Computed values

Hf8Zn [I4/mmm] by DFT-PBEsol => N(E) within ~0.2 eV of E_F 1.044 states/eV per atom
C16H11N3 [P-1] by rVV10 => volume per atom 9.5 Å^3/atom [experimental value: volume 9.89 Å³/atom (293 K, diffraction)]